Simulation summary

| Crystal | Space group | Case | measured | Theory | Remark | net magnetic moment μ [μ_B/atom] |
|---|---|---|---|---|---|---|
| MnCo2Ge | Fm-3m | +2% biaxial strain in the (111) plane, other dimensions held | unstrained MnCo2Ge (Fm-3m): saturation moment per atom = 1.232 μB | DFT-LDA | - | 1.25 |
| B20 MnGe | - | -3% uniaxial strain along [001] | unstrained MnGe (cubic B20 (FeSi type), P213): saturation moment per atom = 1 μB (ceramic, high-field magnetisation) | GGA-PBEsol | - | 0.89 |
| VCo2Pt | P4/mmm | - | - | DFT-LDA | - | 0.19 |
| MnYbSb$_2$ | P4/nmm, #129 | spins 90° spiral | - | BLYP | 4f moments left out | 0.00 |
| GaFe$_2$C | P-6m2, #187 | -3% biaxial strain in the (10-10) plane | - | HSE | - | 0.00 |
| VZrTiTe$_6$ | Cm, #8 | +0.8% biaxial strain in the (001) plane | - | MS-PBEl | - | 0.20 |
| MnAg$_2$SeO$_6$ | R3, #146 | spins up-up-down | - | BLYP | - | 0.10 |
| Ni$_2$CoFe | I4/mmm, #139 | -1.2% biaxial strain in the (001) plane | - | AM05 | - | 1.39 |